Simulation summary

scheelite-type zirconium germanate (biaxially strained by -0.8% in the (100) plane) was studied in PET-OMAD-S (machine-learned potential), where its softest optical mode frequency at q = 0 (negative if unstable) equals 159.8 cm-1.
Within GGA-PBEsol, Cu1 P1 Sn1 Te1 in R3m is found to have a θ<sub>D</sub> from the mean sound velocity of 213.8 K.
Within HSE, Al3 Ga2 P2 Sb3 in R3m is found to have a calculated energy gap of 1.00 eV.
Br6 Ca2 In1 K1 in R3 was studied in DFT-LDA, where its V/N equals 31.9 Å^3/atom.
Cs1 Ga1 Se2 in C2 was studied in r2SCAN+D3(BJ)-ATM (remark: doubtful), where its hole effective mass m<sub>h</sub>* harmonically averaged over directions equals 1.646 m0.
Rb2NaAsF6 in Fm-3m was studied in r²SCAN, where its lattice parameter along the a axis equals 8.629 Å, its mass density equals 3.958 g cm⁻³ and its average nearest-neighbor distance ⟨d<sub>NN</sub>⟩ equals 2.275 Å.
In5N4P in R3m (at 20 GPa) was studied in WC, where its near-Fermi-level density of states (DOS, window half-width ≈ 0.2 eV) equals 0.059 states/eV per atom.
Within GGA-PBEsol, Al2 Mg1 Se4 in I-4 is found to have a formation enthalpy of -0.95 eV/atom.
Cl4 Mg1 Na1 Rb1 in I4mm was studied in DD-r2SCANH, where its calculated energy gap equals 8.09 eV.
Ti4ZrMo3C4 in R3m was studied in vdW-DF-C09 (remark: doubtful: it includes the strain energy of another functional's geometry), where its formation enthalpy equals -0.49 eV/atom.
S7 Se1 Sn3 Zr1 in P3m1 was studied in rVV10, where its hole effective mass m<sub>h</sub>* harmonically averaged over directions equals 0.547 m0, its modulus of rigidity (Hill average) equals 21.06 GPa, its aggregate Young's modulus Y (VRH) equals 53.03 GPa, its c<sub>11</sub> equals 116.5 GPa and its c<sub>12</sub> equals 31.26 GPa.
Within MACE-MPA-0 (machine-learned potential), Heusler MnCo<sub>2</sub>Si (+4.5% (110) biaxial strain, out-of-plane dimension fixed) (remark: without LO-TO splitting) is found to have a highest optical phonon frequency at Γ of 297 cm-1.
Au1 Pt3 in Pmmm was studied in r2SCAN+rVV10, where its V/N equals 15.6 Å^3/atom.
Cd1 Mg1 S2 Se2 Zn2 in Pm was studied in HSE, where its CBM effective mass equals 0.18 m0.
Within r²SCAN, ScTi2N2 in Immm is found to have a V/N of 12.3 Å^3/atom.
Within MACE-MPA-0 (machine-learned potential), SrCdO2 in P3121 is found to have a c<sub>44</sub> of 13.88 GPa, a Poisson's ratio ν<sub>H</sub> in the Hill approximation of 0.397, an aggregate compressional wave velocity V<sub>P</sub> of 4.304 km s⁻¹, a v<sub>t</sub> (polycrystal) of 1.781 km s⁻¹ and a θ<sub>D</sub> from the mean sound velocity of 225.9 K.
Within GGA-PBEsol, Ir1 Li1 S2 in P-3m1 (remark: without LO-TO splitting) is found to have a highest optical phonon frequency at Γ of 352 cm-1.
Within HSE, cubic perovskite strontium metasilicate is found to have a softest optical mode frequency at q = 0 (negative if unstable) of 250.3 cm-1.
Be2 Ru1 in P6<sub>3</sub>/mmc was studied in DFT-LDA, where its V/N equals 9.2 Å^3/atom.
Within r²SCAN, Al1 Ga5 N2 P4 in P3m1 (biaxially strained by +0.8% in the (11-20) plane) is found to have a ΔE vs. the undeformed cell of 1.328 meV per atom and a mean biaxial stress (tension positive) of 1.607 GPa.
hexagonal WSi2 in P6222 was studied in GGA-PBEsol, where its V/N equals 13.3 Å^3/atom. In experiments on WSi2 (I4/mmm), the volume is 13.48 Å³/atom (diffraction).
Within r²SCAN, Ba1 Mn1 Sb1 in P4/nmm (remark: not the ground state) is found to have a compression modulus of 39 GPa.
C1 Rb1 in Immm was studied in WC, where its calculated smallest direct gap equals 3.889 eV.
Within evGW0@r2SCAN, SrMg2PAs in P3m1 is found to have a calculated energy gap of 2.33 eV.